Computed values

According to DFT-HSE06, a (100)-oriented slab of zirconium titanate (thickness: approx. 8 Å) has an ionization energy of 7.9 eV.
At the HSE06@PBE level, a 2D sheet of Al4S2SeTe (remark: doubtful) shows an ionization energy of 5.8 eV.
According to DFT-HSE06, a GeO4Sn(010) slab (P2_1/c, no. 14) (9.3 Å thick film) has an ionization energy of 9.4 eV.
According to DFT-PBE, a SSeZn2(10-10) slab (P6_3mc, no. 186) (3.4 Å thick film) has an ionization energy of 5.8 eV.
At the PBE+D3(BJ) level, a wurtzite tin monocarbide(11-20) slab (P6_3mc, no. 186) (8.9 Å thick hydrogen-passivated film) shows an ionization energy of 4.6 eV.
At the PBE+D4 level, a BaFNSr(11-20) slab (R3m, no. 160) (5.8 Å thick film) shows an ionization energy of 2.2 eV.
In experiments on GaS (P63/mmc), the ionisation energy is 6.5 eV (ultraviolet photoemission in ultrahigh vacuum). According to DFT-r2SCAN, a sheet of beta-GaS (P63/mmc) (3 layers) has an ionization energy of 6.1 eV.
According to DFT-HSE06, the (001) surface of PtSnSe (P213) (12.7 Å film) has an ionization energy of 5.5 eV.
According to PBE+rVV10L, a 2D sheet of SSeW (R3m, no. 160) (1-layer slab) (remark: doubtful) has an ionization energy of 5.1 eV.
According to revTPSS, a zinc-blende hafnium(IV) carbide(110) slab (3.6 Å thick film) has an ionization energy of 3.7 eV.
At the DFT (LDA) level, a 2D sheet of AsPSe10Ti2Tl2 (Cm, no. 8) (N = 2 layers) shows an ionization energy of 5.9 eV.
According to DFT-HSE06, a 2D sheet of As2PSi3 has an ionization energy of 5.8 eV.
According to WC, a lithium iodate(10-10) slab (P6_3, no. 173) (4.7 Å thick film) has an ionization energy of 6.3 eV.
Experimentally, CuInSe2 (I-42d) has an ionisation energy of 5.65 eV (single crystal, (011) face, photoelectron spectroscopy). At the DFT-PBE level, a chalcopyrite copper indium selenide(110) slab (I-42d, no. 122) (6.1 Å thick film) shows an ionization energy of 5.1 eV.
At the DFT-HSE06 level, the (10-10) surface of Hg2SSe (P63mc) (11.3 Å film) shows an ionization energy of 5.9 eV.
At the HSE06@PBE level, a boron nitride(110) slab (F-43m, no. 216) (5.1 Å thick film) shows an ionization energy of 7.4 eV.
At the optB86b-vdW level, a 2D sheet of GaInSSe (R3m, no. 160) (N = 2 layers) shows an ionization energy of 6.0 eV.
According to DFT (LDA), a 2D sheet of Bi3SbTe6 (Cm, no. 8) (1-layer slab) has an ionization energy of 5.4 eV.
At the DFT-PBE level, a titanium orthosilicate(100) slab (Pmn2_1, no. 31) (7.0 Å thick film) shows an ionization energy of 6.0 eV.
At the DFT (LDA) level, a 2D sheet of Janus SSeSn (N = 2 layers) (remark: doubtful) shows an ionization energy of 6.1 eV.
According to DFT-PBEsol, a GeO4Si(010) slab (Pc, no. 7) (7.1 Å thick film) has an ionization energy of 8.0 eV.
At the DFT-r2SCAN level, an AlInO4Zn(11-20) slab (R3m, no. 160) (6.6 Å thick film) shows an ionization energy of 6.4 eV.
At the r2SCAN+D4 level, a 2D sheet of BiSbTe3 (R3m, no. 160) (N = 2 layers) (remark: doubtful) shows an ionization energy of 5.0 eV.
At the DFT-PBE level, a rock-salt sodium fluoride(001) slab (Fm-3m, no. 225) (4.5 Å thick film) shows an ionization energy of 6.8 eV.
At the DFT-HSE06 level, a CdHgSTe(11-20) slab (P3m1, no. 156) (8.7 Å thick film) shows an ionization energy of 5.9 eV.
At the WC level, a (11-20)-oriented slab of potassium bismuth disulfide (ca. 10 Å thick, outermost potassium exchanged for silver) shows an ionization energy of 5.3 eV.
According to HSE06@PBE, a 2D sheet of Bi3SbSe6 (remark: doubtful) has an ionization energy of 6.0 eV.
At the DFT-PBEsol level, the (10-11) surface of Li2SnN2 (P-3m1) (10.1 Å film) shows an ionization energy of 3.9 eV.
According to DFT-PBEsol, a strontium magnesium tungstate(100) slab (I4/m, no. 87) (8.3 Å thick film) has an ionization energy of 5.4 eV.
At the HSE03 level, a 2D sheet of molybdenum(IV) selenide shows an ionization energy of 5.6 eV.
At the DFT-PBE level, a (0001)-oriented surface of akimotoite (magnesium metasilicate) (9.1 Å thick film) shows an ionization energy of 5.1 eV.
As measured, SiO2 (amorphous) has an ionisation energy of 9.4 eV. At the DFT-PBEsol level, a (0001)-oriented surface of quartz (silicon(IV) oxide) (P3_121, no. 152) (7.3 Å thick film) shows an ionization energy of 8.5 eV.